First-principles data

The (10-10) surface of Hf6ZrTi2 [P6/mmm] (8.4 Å film) was studied in hybrid DFT (HSE06), where its calculated electronic band gap equals 0.00 eV.

the palladium zinc oxide Pd<sub>3</sub>Zn<sub>2</sub>O<sub>8</sub> [#12] was studied in DFT-PBEsol, where its heat of formation equals -0.77 eV atom⁻¹.

Within r²SCAN+D3(BJ), the ruthenium niobium oxide RuNbO<sub>4</sub> [#113] is found to have a heat of formation of -2.12 eV atom⁻¹.

the V-W compound V<sub>2</sub>W [#164] was studied in hybrid DFT (HSE06), where its N(E) within ~0.2 eV of E<sub>F</sub> equals 0.957 states/eV per atom and its ⟨v<sub>F</sub>⟩ equals 3.940 10⁵ m/s.

A neutral native As interstitial in La<sub>2</sub>Pd<sub>4</sub>GeAs<sub>3</sub> [#115] (30-atom host supercell, chemical potentials taken from the elemental phases) was studied in N12 (remark: doubtful: it includes the strain energy of another functional's geometry), where its formation energy equals 1.69 eV.

A neutral Ge-on-C antisite (next to 4 Ge) in SnGe5C2 [P1] (32-atom cell) was studied in DFT-PBEsol, where its N(E) within ~0.4 eV of E<sub>F</sub> equals 0.066 states/eV per atom.

A Zr-for-Ta substitution (site 1 of 2) in tantalum tungsten molybdenum phosphide TaWMoP<sub>3</sub> [#187] (sublattice concentration 1/6) was studied in DFT (r2SCAN), where its unit-cell edge length a equals 3.264 Å, its unit-cell edge length c equals 19.50 Å, its mean distance between the dopant and its 6 nearest neighbours equals 2.585 Å and its atomic volume change ΔΩ/Ω<sub>0</sub> equals 0.893 %.

Within DFT (r2SCAN), the BaIrGeO<sub>6</sub>(11-20) surface [#149] (d<sub>slab</sub> = 10.2 Å) (remark: not the ground state; doubtful) is found to have a surface energy per unit area of 0.70 J m-2.

Within DFT-PBEsol, a neutral native In interstitial in indium telluride In<sub>7</sub>Te [#225] (32-atom cell, Te-rich growth conditions) is found to have a formation energy of 0.90 eV.

the InAl<sub>2</sub>NAs<sub>2</sub>(010) surface [#8] (d<sub>slab</sub> = 7.5 Å) was studied in DFT (r2SCAN), where its mean NN distance equals 2.100 Å, its separation of the film's two opposite outermost atomic planes equals 6.584 Å and its shortest interatomic distance equals 1.785 Å.

Within DFT-PBEsol, the NdSBr(010) surface [#14] (d<sub>slab</sub> = 7.0 Å) is found to have an IP of 3.69 eV.

Within MACE-MPA-0 (machine-learned potential), a (110)-oriented surface of Pd-Ni-Al compound PdNi<sub>2</sub>Al<sub>3</sub> [#123] (d<sub>slab</sub> = 10.3 Å) is found to have a surface energy per unit area of 1.36 J m-2.

Within DFT-PBEsol, the (11-20) surface of MgLuAlO4 [R3m] (8.4 Å film) is found to have an EA of 2.14 eV.

Within DFT (LDA), a (11-20)-oriented surface of magnesium cadmium zinc telluride MgCd<sub>3</sub>ZnTe<sub>5</sub> [#160] (d<sub>slab</sub> = 9.0 Å) (remark: doubtful: it includes the strain energy of another functional's geometry) is found to have a surface energy per unit area of 0.40 J m-2.

Within DFT-PBEsol, a (110)-oriented surface of Sr-Au-Bi compound Sr<sub>2</sub>AuBi [#225] (d<sub>slab</sub> = 13.9 Å) is found to have a work function φ of 2.72 eV.

Within DFT (r2SCAN), a (11-20)-oriented surface of chromium aluminum carbide Cr<sub>2</sub>AlC [#166] (d<sub>slab</sub> = 7.0 Å) is found to have a calculated electronic band gap of 0.00 eV. Experiment gives bulk Cr2AlC (P63/mmc) a band gap of 0 eV (a metal, no gap).